Calculated properties

compound; symmetry; case; method; result; measured
gamma-lanthanum metal; -; ISPIN = 1; DFT-r2SCAN; E_form 0.1 eV per atom; -
cubic arsenious oxide; -; -; DD-r2SCANH with spin-orbit coupling; DD-r2SCANH minimum direct gap minus fundamental gap 0.06 eV; -
Rb3TlNb4N8; P212121; -; DFT-r2SCAN; E_form -0.9 eV per atom; -
Pb₂(SO₃)(SO₄); #6; -; G0W0@r2SCAN (with r2SCAN's spin-orbit coupling added); "theoretical direct QP gap (G₀W₀+SOC) 5.43 eV; smallest vertical gap minus band gap by single-shot GW including spin-orbit effects 0.05 eV"; -
SrAlSiN₃; #9; -; DFT-r2SCAN; E_form -1.5 eV per atom; -
CaSiP2; I-42d; -; DFT-HSE06; theoretical band gap 2.0 eV; -
SrCa₄O₅; #87; -; DFT-r2SCAN; "crystal density 3.76 g/cc; cohesive energy 5.58 eV per atom"; -
trizinc diphosphate; #2; -; DFT-r2SCAN; atomic volume 11 Å³ per atom; Zn3(PO4)2 (C2/c): volume 12.80 Å³/atom (diffraction)